Benchmark for Ni2SiO4 (Fd-3m)

Debye temperature. Calculations give 729.4 K with MACE-MPA-0 (machine-learned potential), 653.5 K with DFT-PBEsol, 717 K with r²SCAN+U, 714.9 K with rigid-ion Morse (force field) and 708.5 K with DFT-r2SCAN. Measurements give 708 K (single crystal, from elastic constants, mean sound speed from measured single-crystal elastic constants).

Transverse speed of sound. Calculations give 4.481 km/s with DFT-r2SCAN, 4.54 km/s with r²SCAN+U, 4.11 km/s with DFT-PBEsol, 4.664 km/s with MACE-MPA-0 (machine-learned potential) and 4.564 km/s with rigid-ion Morse (force field). Measurements give 4.5 km/s (spinel, polycrystal, sample density 5.12 g/cm3).

C44. Calculations give 109 GPa with PBE0, 108 GPa with B3LYP, 84.4 GPa with BEEF-vdW, 104 GPa with r²SCAN+rVV10, 109 GPa with DFT-HSE06, 84.4 GPa with vdW-DF-cx, 111 GPa with HSEsol, 84.2 GPa with vdW-DF2, 109 GPa with r²SCAN+U, 84.3 GPa with DFT-PBE, 85.2 GPa with vdW-DF3-opt2, 83.74 GPa with DFT-PBEsol, 87.2 GPa with DFT (LDA) and 104 GPa with DFT-r2SCAN. In the lab it is 106 GPa (spinel, single crystal, 298 K).

Longitudinal speed of sound. Calculations give 8.328 km/s with DFT-r2SCAN, 8.35 km/s with r²SCAN+U, 8.126 km/s with rigid-ion Morse (force field), 8.796 km/s with MACE-MPA-0 (machine-learned potential) and 7.992 km/s with DFT-PBEsol. Measurements give 8.21 km/s (spinel, polycrystal, sample density 5.12 g/cm3) and 8.486 km/s (spinel, single crystal, 298 K, Hill average of single-crystal constants, Brillouin scattering).

Lattice constant a. Calculations give 8.047 Å with DFT-HSE06, 8.044 Å with vdW-DF-cx, 8.043 Å with PBE0, 7.923 Å with DFT (LDA), 8.079 Å with rev-vdW-DF2, 8.022 Å with r²SCAN+D3, 8.201 Å with RPBE, 8.1 Å with optB88-vdW, 7.974 Å with HSEsol, 8.042 Å with DFT-r2SCAN, 8.021 Å with DFT-PBEsol, 8.025 Å with r²SCANh, 8.114 Å with B3LYP and 8.124 Å with DFT-PBE. Experiment gives 8.043 Å (γ (spinel), 296 K, X-ray diffraction).

Volume. Calculations give 9.289 Å³/atom with DFT-r2SCAN, 9.16 Å³/atom with r²SCAN0, 9.53 Å³/atom with LAK, 9.39 Å³/atom with optB86b-vdW, 9.85 Å³/atom with RPBE, 9.57 Å³/atom with DFT-PBE, 9.217 Å³/atom with DFT-PBEsol, 9.69 Å³/atom with rVV10, 9.37 Å³/atom with vdW-DF3-opt2, 8.88 Å³/atom with DFT (LDA), 9.3 Å³/atom with DFT-HSE06, 9.583 Å³/atom with SevenNet-0 (machine-learned potential), 9.29 Å³/atom with PBEsol, at 300 K with vibrations, on the crystal relaxed again in that and 9.465 Å³/atom with rigid-ion Morse (force field). In the lab it is 9.30 Å³/atom (296 K, diffraction).